Simulation summary

We ran r2SCAN+rVV10 on PtO2(O2) (space group C2/m) and found that its compression modulus is 46 GPa.
When DyCo2B2 (space group I4/mmm) is calculated with r2SCAN, the compression modulus is 157 GPa.
When Y4SbAs2P (space group P2/m) is calculated with r2SCAN+rVV10, the compression modulus is 80 GPa.
We ran r2SCAN+rVV10 on BiS (space group Pnma) and found that its compression modulus is 29 GPa.
When MgCr2O4 (space group Cmcm) is calculated with r2SCAN+U, the compression modulus is 202 GPa. When it is measured, the bulk modulus is 185.4 GPa (with its pressure derivative fixed at 4, by x-ray diffraction under pressure).
We ran r2SCAN on BaSr2F8 (space group Immm) and found that its compression modulus is 64 GPa.
We ran r2SCAN on AgTeO4 (space group P21/c) and found that its compression modulus is 125 GPa.
When C13H9ClOS (space group P21) is calculated with r2SCAN+rVV10, the compression modulus is 12 GPa.
We ran r2SCAN on Nb4FeRu5 (space group C2/m) and found that its compression modulus is 236 GPa.
When InGaGeF6 (space group P3m1) is calculated with r2SCAN+rVV10, the compression modulus is 20 GPa.
When Mg6SnO8 (space group Fm-3m) is calculated with r2SCAN, the compression modulus is 139 GPa.
When CdZnS2 (space group Cm) is calculated with r2SCAN, the compression modulus is 68 GPa.
When NbCoP (space group Pnma) is calculated with r2SCAN, the compression modulus is 247 GPa.
When Sr3Al2Sn4 (space group C2/m) is calculated with r2SCAN, the compression modulus is 41 GPa.
When TiRhZnIn (space group F-43m) is calculated with r2SCAN, the compression modulus is 150 GPa.
We ran r2SCAN+rVV10 on La6Sb5As (space group C2/m) and found that its compression modulus is 59 GPa.
We ran r2SCAN on Y8NiSe3S4 (space group R-3m) and found that its compression modulus is 81 GPa.
When PtPS4 (space group P-1) is calculated with r2SCAN+rVV10, the compression modulus is 16 GPa.
When Mn3P (space group I-4) is calculated with r2SCAN, the compression modulus is 78 GPa.
We ran r2SCAN on ScTi3Rh12 (space group P4/mmm) and found that its compression modulus is 238 GPa.
When Zr8Cu3Zn (space group P4/mmm) is calculated with r2SCAN, the compression modulus is 111 GPa.
When LaGaSe2 (space group Pmc21) is calculated with r2SCAN+rVV10, the compression modulus is 65 GPa.
We ran r2SCAN+rVV10 on CuCrP2S6 (space group P21/c) and found that its compression modulus is 38 GPa.
When TlBr2 (space group Pnna) is calculated with r2SCAN+rVV10, the compression modulus is 16 GPa.
When CaLa2NbO6 (space group R-3) is calculated with r2SCAN, the compression modulus is 117 GPa.
When La6GeAs5 (space group C2/m) is calculated with r2SCAN+rVV10, the compression modulus is 69 GPa.
We ran r2SCAN on BaMg2Zn9 (space group R-3m) and found that its compression modulus is 65 GPa.
When VIr2Zn (space group P4/mmm) is calculated with r2SCAN, the compression modulus is 247 GPa.
We ran r2SCAN on ZnHfF6 (space group Fm-3m) and found that its compression modulus is 92 GPa.
When C8H8CdN6S2 (space group P21/c) is calculated with r2SCAN+rVV10, the compression modulus is 16 GPa.
We ran r2SCAN on Zr3Ni4Bi2Sb2 (space group I-42m) and found that its compression modulus is 110 GPa.
We ran r2SCAN on Pt2Ga (space group Pmma) and found that its compression modulus is 211 GPa.